{"compound": "InZn2N", "space_group": "#166", "method": "DFT (PBEsol)", "B0 [GPa]": 84}
{"compound": "VCo5", "space_group": "Cmmm", "method": "MACE-MPA-0 (machine-learned potential)", "enthalpy of formation [eV per atom]": -0.07}
{"compound": "Al2InP3", "space_group": "#156", "system": "at 2 GPa", "method": "DFT (PBEsol)", "volume [A^3/atom]": 21.5}
{"compound": "Sc2AlGaN4", "space_group": "C2/m", "system": "+2.4% biaxial strain in the (001) plane, other dimensions held", "method": "DFT (r2SCAN)", "lowest optical-branch frequency at the BZ center (negative for an imaginary mode) [cm-1]": 109.4, "orientationally averaged electronic relative permittivity εr,∞": 7.701, "directionally averaged long-wavelength refractive index": 2.775}
{"compound": "Ag2Y2Ba2SeS5", "space_group": "#8", "method": "TM", "calculated lowest direct band-gap energy E_dir [eV]": 1.105}
{"compound": "Pb2Cd2STe3", "space_group": "#156", "method": "DFT (LDA)", "remark": "without LO-TO splitting", "highest-frequency Γ mode without LO–TO splitting [cm-1]": 256}
{"compound": "MgMnSr2O2Se2", "space_group": "#8", "method": "DFT (PBEsol)", "net magnetic moment μ [Bohr magnetons per atom]": 0.00}
{"compound": "HgCd2S3", "space_group": "#186", "method": "hybrid DFT (HSE06)", "remark": "without LO-TO splitting", "highest-frequency Γ mode without LO–TO splitting [cm-1]": 294}
{"compound": "ZnHg3Se4", "space_group": "#121", "method": "vdW-DF-cx", "volume [A^3/atom]": 27.2}
{"compound": "CaAg3Ga2", "space_group": "Cmmm", "system": "+1% biaxial strain in the (001) plane", "method": "HISS", "calculated Eg [eV]": 0.00}
{"compound": "LaCo2Sn2B", "space_group": "P4/mmm", "method": "AM05", "N(E) within ~0.2 eV of EF [states/eV per atom]": 0.846, "spin polarization around the Fermi energy [%]": -14.31, "highest spin moment of any atom [μB]": 0.787}
{"compound": "FrAuS", "space_group": "Cmcm", "method": "DFT (PBEsol)", "static dielectric constant": 9.6}
{"compound": "Ga2Li2SeTe3", "space_group": "#5", "method": "revPBE0+SOC", "calculated lowest direct band-gap energy E_dir [eV]": 3.052}
{"compound": "WRh4Al3", "space_group": "P4/mmm", "method": "DFT (PBEsol)", "lowest optical-branch frequency at the BZ center (negative for an imaginary mode) [cm-1]": 84.67, "ab-plane electron-phonon resistivity at room temperature [μΩ·cm]": 12.64, "phonon resistivity ρph parallel to c at room temperature [μΩ·cm]": 9.540, "λe-ph": 0.252, "mean free path le of conduction electrons at room temperature [nm]": 25.62}
{"compound": "tetragonal GaAgS2", "method": "hybrid DFT (HSE06)", "calculated Eg [eV]": 2.23, "measured": "band gap = 2.7 eV (300 K, thermal gap)"}
{"compound": "GaZr2Mg", "space_group": "#123", "method": "DFT (LDA)", "enthalpy of formation [eV per atom]": -0.29}
{"compound": "SnZn3Se4", "space_group": "R3m", "method": "DFT (PBEsol)", "remark": "without LO-TO splitting", "highest-frequency Γ mode without LO–TO splitting [cm-1]": 220}
{"compound": "SnMg4S4Te", "space_group": "#160", "method": "TASK", "directionally averaged hole effective mass (harmonic mean) [mₑ]": 1.210}
{"compound": "TaSe2", "space_group": "#166", "system": "+2.25% shear strain between [1-100] and [11-20]", "method": "r2SCAN+D3(BJ)", "N(E) within ~0.2 eV of EF [states/eV per atom]": 0.534, "Fermi-surface average of vF [10⁵ m/s]": 5.046, "strain energy [meV per atom]": 2.005, "shear stress [GPa]": 1.245}
{"compound": "Pb2ClF5", "space_group": "#107", "method": "vdW-DF3-opt2", "directionally averaged hole effective mass (harmonic mean) [mₑ]": 0.902}
{"compound": "Zr3CuAl3Sn2", "space_group": "P-62m", "method": "DFT (r2SCAN)", "mass per unit volume [g/cm3]": 6.364, "⟨dNN⟩ [angstrom]": 2.643, "cell length a [angstrom]": 7.089, "c-axis length [angstrom]": 3.931, "⟨d⟩ from the Sn site to its 9 NNs [angstrom]": 2.914}
{"compound": "Ti2Hf2Se5S3", "space_group": "#1", "method": "r2SCAN+rVV10", "mean separation ⟨d⟩ between selenium and its 3 closest neighbors [angstrom]": 2.613}
{"compound": "MnLaSbO6", "space_group": "#149", "method": "optB86b-vdW+U", "CBM effective mass [mₑ]": 1.82}
{"compound": "NbLuO4", "space_group": "#216", "method": "BEEF-vdW", "enthalpy of formation [eV per atom]": -3.04}
{"compound": "B19 PtMo", "system": "-1.6% biaxial strain in the (010) plane", "method": "DFT (PBEsol)", "lowest optical-branch frequency at the BZ center (negative for an imaginary mode) [cm-1]": 98.01}
{"compound": "AuRb3C4N4", "space_group": "#161", "method": "DFT (r2SCAN)", "remark": "doubtful", "directionally averaged hole effective mass (harmonic mean) [mₑ]": 8.005}
{"compound": "Bi2CaAg4", "space_group": "#166", "method": "TM", "enthalpy of formation [eV per atom]": -0.19}
{"compound": "Sr3VPO8", "space_group": "R3m", "system": "at 5 GPa", "method": "hybrid DFT (HSE06)", "relative change in volume ΔV/V0 [%]": -4.956}
{"compound": "BaPt2As", "space_group": "I-42d", "system": "-1% uniaxial strain along [110]", "method": "DFT (r2SCAN)", "remark": "without LO-TO splitting", "highest-frequency Γ mode without LO–TO splitting [cm-1]": 316}
{"compound": "BaNiF6", "space_group": "R-3m", "method": "r2SCAN0", "calculated Eg [eV]": 4.95}
{"compound": "spinel Mg2GeO4", "system": "-3% uniaxial strain along [001]", "method": "DFT (PBEsol)", "volume [A^3/atom]": 9.9, "measured": "unstrained Mg2GeO4 (Fd-3m): volume = 10.01 Å³/atom (diffraction)"}
{"compound": "AlLaTe2", "space_group": "#6", "system": "-3.6% uniaxial strain along [001]", "method": "hybrid DFT (HSE06)", "remark": "without LO-TO splitting", "highest-frequency Γ mode without LO–TO splitting [cm-1]": 300}